Calculated properties

With HSE06, we obtain for CuCdAlS3 (space group No. 8) (+2% biaxial strain in the (001) plane, other dimensions held) a calculated min. direct gap of 1.818 eV, an elastic strain energy of 7.803 meV/atom and a mean biaxial stress (tension positive) of 2.880 GPa.

With DD-RSH-CAM, we obtain for InAlP2 (space group No. 156) (+3% biaxial strain in the (0001) plane) a calculated min. direct gap of 2.030 eV. When Al0.5In0.5P (alloy, F-43m) is measured, the smallest direct gap is 2.69 eV (film, 5 K).

Calculations on BeZn4S4Te (space group No. 160) (-1.2% uniaxial strain along [11-20]) with HISS yield a calculated min. direct gap of 1.489 eV, an elastic strain energy of 0.891 meV/atom and an axial stress under uniaxial loading (tensile positive) of -1.181 GPa.

With PBEsol+D3(BJ), we obtain for NaTlS2 (space group No. 187) a calculated min. direct gap of 1.726 eV.